How well do first-principles methods describe CeHg (Pm-3m)?

Lattice constant a. In the lab it is 3.816 Å (CsCl type). Calculations give 3.746 Å with PBEsol.

Volume. In the lab it is 27.61 Å³/atom (diffraction). Calculations give 27.59 Å³/atom with r2SCAN, 30.27 Å³/atom with PET-OMat-S (machine-learned potential), 28.22 Å³/atom with MACE-MPA-0 (machine-learned potential), 26.28 Å³/atom with PBEsol and 25.85 Å³/atom with SOGGA.